Calculations on C1 Li4 O6 Ti1 in C2 (-1% biaxial strain in the (001) plane) with DFT-PBEsol yield a mean atomic volume of 9.8 Å³/atom.

With DFT-r2SCAN, we obtain for C4 Nb3 Ta1 in R-3m (on the lattice of TaNb3N4) an average nearest-neighbour interatomic distance of 2.200 Å and an avg. NN distance at the C site (6 neighbors) of 2.205 Å.

Calculations on alpha-W2C in P-3m1 (+1.6% biaxial strain in the (0001) plane, other dimensions held) with MACE-MPA-0 (machine-learned potential) yield a min. optical phonon freq. at Γ (imag. as negative) of 69.51 cm^-1.

With DFT-PBEsol, we obtain for Ir1 Pt3 Si4 in Pm a mean atomic volume of 14.7 Å³/atom.

Calculations on Cd2 Mg3 Se2 Te3 in Cm with SevenNet-l3i5 (machine-learned potential) yield a VRH shear modulus G of 13.13 GPa, an E_VRH of 35.02 GPa, a Poisson's ratio νH in the Hill approximation of 0.334, a longitudinal sound velocity vl (polycrystalline) of 3.496 km/s, a S-wave velocity of the polycrystalline material of 1.745 km/s and a ΘD (elastic) of 183.0 K.

Calculations on β-Si3N4 (at 2.5 GPa) with DFT-PBEsol yield a static relative permittivity of 8.2. When Si3N4 (P63/m) at ambient pressure is measured, the static permittivity is 7.9 (ceramic, hot-pressed, at 10 GHz).

With DFT (LDA), we obtain for Hf1 Si8 Ti3 in C222 (+1% biaxial strain in the (001) plane) a largest Si–ligand distance in the first coordination shell of 3.288 Å and an out-of-plane strain ε⊥ for the (001) orientation of -0.401 %.

With DFT-PBEsol, we obtain for C1 Si1 in P-6m2 a mean atomic volume of 9.0 Å³/atom. In experiments on C1 Si1 (R3m), the volume is 10.36 Å³/atom (diffraction).